Computed values

formula, symmetry, system, functional, result, experiment
Bi₂In₄Ca, "C2/m, no. 12", -, vdW-DF3-opt2, formation energy from the elements -0.2 eV atom⁻¹, -
ordered Ga₀.₈Al₀.₂As₀.₄Sb₀.₆, "Cm, no. 8", -, B3LYP, computed bandgap 0.8 eV, -
MgCd2HgTe4, P-42m, at 2 GPa, HSE06, volume change -4.503 %, -
MnCr₃Hf₂, "R-3m, no. 166", +2.4% uniaxial strain along [11-20], HSE06, computed bandgap 0.0 eV, -
molybdenum mononitride, "P6₃/mmc, no. 194", -2.4% biaxial strain in the (10-10) plane, rMS-RPBEl, volume per atom 10 Å³ per atom, unstrained MoN (P63mc): volume 10.01 Å³/atom (diffraction)
InNaSe₂, "P-3m1, no. 164", -, PET-OMat-S (machine-learned potential), volume per atom 25 Å³ per atom, InNaSe2 (R-3m): volume 23.79 Å³/atom (diffraction)
ZnBeSe₂, "P-4m2, no. 115", -, AFQMC, cohesive energy 3.435 eV atom⁻¹, -
InSc₂YN₄, "I4/mmm, no. 139", -, AK13, computed minimum direct band gap 1.356 eV, -